Q: What does r²SCAN give for Ba3Pt8Ag (space group R3m)?
A: The imaginary part of the interband dielectric function at 0.5 eV is 38, the imaginary part of the interband dielectric function at 0.75 eV is 29, the imaginary part of the interband dielectric function at 1 eV is 19, the imaginary part of the interband dielectric function at 1.25 eV is 18, the imaginary part of the interband dielectric function at 1.5 eV is 21 and the imaginary part of the interband dielectric function at 2 eV is 25.

Task: estimate the r²SCAN result for Mg3RhIr2In3 (space group P-62m).
Answer: magnitude of the In quadrupole coupling constant 272 MHz and highest zero-field quadrupole resonance frequency of the In nuclei 44.1 MHz

Q: What does r²SCAN+rVV10 shifted to the HSE06 gap give for Cs3NaAg2P2 (space group Pm)?
A: The real part of the refractive index at 589 nm with the electric field 32° off the a axis is 2.78, the n at 589 nm along the indicatrix axis 46° from the crystallographic c axis is 3.44 and the refractive index along the b axis at 589 nm is 3.75.

Q: What does r²SCAN+rVV10 give for TlEu2Br6 (space group P-31m)?
A: The net magnetization is 1.44 μB/atom.

Task: estimate the r²SCAN result for the 99Ru Mössbauer spectrum of ScNb4Ru5 (space group P4/mmm).
Answer: mean IS (vs. metallic Ru) 0.01 mm/s

Q: What does r²SCAN give for Y2Pt3AuSi4 (space group P-4m2)?
A: The average Y Bader charge is 1.80 e, the average Pt Bader charge is -2.03 e, the average Au Bader charge is -1.03 e and the average Si Bader charge is 0.88 e.

Q: What does r²SCAN+rVV10 give for Sr2GaBi4 (space group I4/mmm)?
A: The Bi 6p-band center vs. EF (occupied states) is -2.27 eV.

Task: estimate the r²SCAN+rVV10 shifted to the HSE06 gap result for Tl2HgCl2F2 (space group I4/mmm).
Answer: static refractive index n(0) 2.01, high-frequency dielectric constant ε∞ 4.02, index of refraction n for 589 nm light 2.07, long-wavelength birefringence 0.145, Δn(589 nm) 0.173 and νd 21

Task: estimate the r²SCAN shifted to the HSE06 gap result for Sr2CuUO6 (space group C2/m).
Answer: index of refraction for 589 nm light polarized perpendicular to the bc-plane 2.06, refractive index along the b axis at 589 nm 2.17 and index of refraction along c at a wavelength of 589 nm 2.20

Task: estimate the r²SCAN result for NbCo2B2 (space group I4/mmm).
Answer: imaginary part of the interband dielectric function at 3 eV 14 and imaginary part of the interband dielectric function at 5 eV 12

Q: What does r²SCAN give for Na2Y2B2TeO10 (space group P21/c)?
A: The B0 is 107 GPa.

Task: estimate the r²SCAN+U+rVV10 result for K3NaV2Cl9 (space group C2/m).
Answer: Vzz at the Na nucleus -0.122 ×10²¹ V/m², EFG asymmetry parameter η at the Na site 0.16, magnitude of the Na quadrupole coupling constant 0.306 MHz, highest zero-field quadrupole resonance frequency of the Na nuclei 0.154 MHz, Vzz at the V nucleus -3.75 ×10²¹ V/m² and EFG asymmetry parameter η at the V site 0.13

Q: What does r²SCAN+U give for TlMn4O8 (space group C2/m)?
A: The cell volume per atom is 15.2 A^3/atom.

Task: estimate the r²SCAN+rVV10 result for Ag2ZnAuCl6 (space group P1).
Answer: net magnetization 0.00 μB/atom

Q: What does r²SCAN give for Ca2MgPt4Ge3 (space group P-4m2)?
A: The Ca 3d PDOS at EF (states/eV/Ca atom) is 0.39, the Pt 5d PDOS at EF (states/eV/Pt atom) is 0.49, the Ge 4s PDOS at EF (states/eV/Ge atom) is 0.044 and the Ge 4p PDOS at EF (states/eV/Ge atom) is 0.61.

Task: estimate the r²SCAN+rVV10 result for V2O5 (space group Pnma).
Answer: DOS effective mass m*_DOS (holes) 3.1 mₑ, effective density of states in the valence band at 300 K 1.4e+20 cm⁻³ and energy spacing of the two uppermost valence bands 0.04 eV

Task: estimate the r²SCAN result for calcite-type YbBO3.
Answer: effective density of states in the valence band at 300 K 2.6e+20 cm⁻³, E(VB) − E(VB−1) in the spin channel of the valence-band maximum 0.08 eV and energy distance to the opposite-spin VBM 0.21 eV

Task: estimate the r²SCAN result for La2RhSi3 (space group Fmmm).
Answer: mean atoms-in-molecules (AIM) basin volume for La 21.9 Å3, mean atoms-in-molecules (AIM) basin volume for Rh 23.8 Å3 and mean atoms-in-molecules (AIM) basin volume for Si 21.0 Å3

Task: estimate the r²SCAN+rVV10 result for Tl4TeCl2 (space group I-42d).
Answer: Vzz at the Tl nucleus -13.6 ×10²¹ V/m², EFG asymmetry parameter η at the Tl site 0.63, Vzz at the Te nucleus -2.69 ×10²¹ V/m², EFG asymmetry parameter η at the Te site 0.00, Vzz at the Cl nucleus -1.03 ×10²¹ V/m² and EFG asymmetry parameter η at the Cl site 0.92

Task: estimate the r²SCAN result for Mg2Rh3Ge (space group P-3m1).
Answer: average imaginary part of the interband relative permittivity (800–2500 nm) 26

Q: What does r²SCAN give for the 121Sb Mössbauer spectrum of Ti4SnSbN2 (space group P-6m2)?
A: The δ(Sb) relative to InSb is 0.24 mm/s, the nuclear quadrupole coupling constant of antimony is 9.24 mm/s, the Vzz at the Sb nucleus is -21.1 ×10²¹ V/m² and the EFG asymmetry parameter η at the Sb site is 0.00.

Task: estimate the r²SCAN result for litidionite (KNaCuSi4O10).
Answer: copper site moment 0.72 μB

Q: What does r²SCAN shifted to the HSE06 gap give for YCuMo2O8 (space group P1)?
A: The n at 589 nm along the indicatrix axis 6° from the crystallographic c axis is 2.33, the real part of the refractive index at 589 nm with the electric field 55° off the a axis is 3.09 and the real part of the refractive index at 589 nm with the electric field 35° off the a axis is 3.33.

Q: What does r²SCAN give for Li2AgCl3 (space group Fdd2)?
A: The energy spacing of the two uppermost valence bands is 0.00 eV.

Q: What does r²SCAN give for Sm3Ni6Ga2 (space group Im-3m)?
A: The imaginary part of the interband dielectric function at 3 eV is 11 and the imaginary part of the interband dielectric function at 5 eV is 7.0.

Q: What does r²SCAN+rVV10 give for K4La3ScTe8 (space group R-3m)?
A: The cell volume per atom is 36.9 A^3/atom.

Q: What does HSE give for C2H7N (space group P21/c)?
A: The calculated band-gap energy is 6.75 eV.

Q: What does r²SCAN give for Au12Zn5Al2 (space group C2/m)?
A: The DOS at EF with SOC is 0.25 per eV per atom.

Task: estimate the r²SCAN result for FeNi2 (space group C2/m).
Answer: magnetization 1.54 T and spin polarization at the Fermi level -66 %
In the lab, FeNi2 (alloy, Fm-3m) shows a saturation moment per atom of 1.444 μB (2 K, SQUID).

Q: What does r²SCAN+U+rVV10 give for MnAu2Br6 (space group C2/c)?
A: The cell volume per atom is 28.1 A^3/atom.

Q: What does HSE give for Na3YPa2Se6 (space group C2/m)?
A: The calculated band-gap energy is 0.00 eV.

Q: What does r²SCAN give for CeHf7O16 (space group P1)?
A: The single-crystal elastic constant C44 is 102 GPa, the single-crystal elastic constant C55 is 96.3 GPa, the single-crystal elastic constant C66 is 128 GPa, the single-crystal elastic constant C14 is -1.2 GPa, the single-crystal elastic constant C15 is 1.8 GPa and the single-crystal elastic constant C16 is 3.6 GPa.